First-principles data

Experimentally, MnGe (cubic B20 (FeSi type), P213) has a saturation moment per atom of 1 μB (ceramic, high-field magnetisation). According to optB86b-vdW, manganese monogermanide in P6/mmm has a net moment of 0.96 μB per atom. According to HSE06, the (11-20) surface plane of Ti<sub>2</sub>TaMo<sub>3</sub> in P3m1 (d<sub>slab</sub> = 4.5 Å) has a work function of 4.58 eV. At the PBEsol level, Pd<sub>Co</sub> in Ir<sub>7</sub>Co in Fm-3m (1 out of 4) (remark: doubtful) shows a net spin moment of the cell of 5.679 μB. According to r2SCAN, Pb<sub>Bi</sub> in PtPd<sub>4</sub>Bi in C2/m (1 out of 6) has a density of states within about 0.4 eV of the Fermi level of 0.747 states/eV per atom. At the BEEF-vdW level, FeMn<sub>3</sub>Co<sub>2</sub>Pt<sub>4</sub> in Amm2 (remark: not the ground state; doubtful: it includes the strain energy of another functional's geometry) shows an energy of formation of -0.06 eV per atom. According to r2SCAN, the (110) surface plane of Ti<sub>4</sub>RuCoCu<sub>2</sub> in P4mm (d<sub>slab</sub> = 8.6 Å) (remark: doubtful: it includes the strain energy of another functional's geometry) has a surface energy of 2.03 J/m². At the HSE06+D3(BJ) level, vanadium(V) oxide in P2<sub>1</sub>/c shows a mean electron mass of 0.92 electron masses. According to PBEsol, the (001) surface plane of Sc<sub>3</sub>Si in Pnma (d<sub>slab</sub> = 8.4 Å) has a surface energy of 1.48 J/m². According to r2SCAN, Ga<sub>Al</sub> (site 2 of 3) in TaIr<sub>4</sub>Al<sub>5</sub> in P4/mmm (1 out of 20) has a density of states within about 0.4 eV of the Fermi level of 0.242 states/eV per atom. According to rev-vdW-DF2, BiSb<sub>3</sub>SeTe<sub>5</sub> in Pm has an energy of formation of -0.18 eV per atom. At the MS2 level, Cd<sub>2</sub>SeTe in Pmn2<sub>1</sub> shows a calculated widest gap near the Fermi level of 0.693 eV and a calculated gap between filled and empty levels of 0.693 eV. According to HISS, a (11-20)-cut slab of BaMoF<sub>6</sub> (film thickness ~11 Å, plane indexed on the ordered lattice, Br replacing the outermost F atoms) has a calculated band gap of 0.87 eV. According to r2SCAN, Ga12Al4AsN13P2 in P3m1 (middle pair) has a lattice constant a of 6.582 Å, a lattice constant c of 21.68 Å and a shortest distance between the two As atoms of 4.597 Å. At the HISS level, Zn<sub>Au</sub> in Ni<sub>4</sub>AuIn in F-43m (1 out of 4) (remark: not the ground state; doubtful) shows a density of states within about 0.4 eV of the Fermi level of 0.547 states/eV per atom. According to rev-vdW-DF2, Zn<sub>Al</sub> (site 2 of 8) in Zr<sub>3</sub>NbAl<sub>12</sub> in P4mm (1 out of 24) has a density of states within about 0.4 eV of the Fermi level of 0.289 states/eV per atom. According to r2SCAN, Hf<sub>2</sub>SnSiO<sub>8</sub> in Imm2 has a density of 7.835 g/cm³, a mean distance to the nearest neighbour of 1.906 Å, a lattice constant a of 6.542 Å, a lattice constant b of 6.636 Å, a lattice constant c of 6.168 Å and a mean distance from Sn to its 6 nearest neighbours of 2.065 Å. In experiments on undoped MgSc2Se4 (Fd-3m), the band gap is 2.3 eV (powder, optical absorption). According to r2SCAN, Se<sub>i</sub>[0] in spinel magnesium scandium selenide in Fd-3m (28-atom host supercell) has a calculated widest gap near the Fermi level of 1.234 eV and a calculated gap between filled and empty levels of 1.234 eV. According to r2SCAN, Mg<sub>Au</sub>[0] (site 3 of 5) in MgMnAu<sub>14</sub> in P4/mmm (32-atom host supercell) has a density of states within about 0.4 eV of the Fermi level of 0.291 states/eV per atom, a spin polarisation near the Fermi level of -7.52 %, a net spin moment of the cell of 9.247 μB and a largest spin moment on one atom of 4.471 μB. According to r2SCAN, Sc<sub>6</sub>HfZrO<sub>12</sub> in Pm has a volume of 11.0 Å³ per atom. At the r²SCAN+rVV10 level, tin sesquioxide in R-3 shows a lattice constant a of 5.314 Å, a lattice constant c of 20.60 Å, a density of 5.644 g/cm³, a mean distance to the nearest neighbour of 2.079 Å and a mean spacing of the layers of 6.867 Å. At the rev-vdW-DF2 level, V<sub>Pt</sub>[0] (site 3 of 3) in Pt<sub>5</sub>S<sub>4</sub>Se<sub>6</sub> in P-3m1 (relative to the pure elements, supercell of 60 atoms) (remark: doubtful: it includes the strain energy of another functional's geometry) shows a defect formation energy of 3.74 eV. According to r2SCAN, V<sub>Yb</sub>[0] in YbHg in Pm-3m (32-atom host supercell) has a mean outward shift of the defect site's first shell of neighbours of 0.000 Å and a largest shift of a host atom of 0.060 Å. According to vdW-DF3-opt1, V<sub>Si</sub>[0] (next to 4 Ga, 1 Si and 5 W) in W<sub>2</sub>GaSi<sub>3</sub> in P4mm (relative to the pure elements, supercell of 24 atoms) (remark: doubtful: it includes the strain energy of another functional's geometry) has a defect formation energy of 2.87 eV. At the PBEsol level, V<sub>Si</sub>[0] in MgCu<sub>6</sub>Si<sub>2</sub> in P4/mmm (relative to the pure elements, supercell of 36 atoms) shows a defect formation energy of 1.34 eV.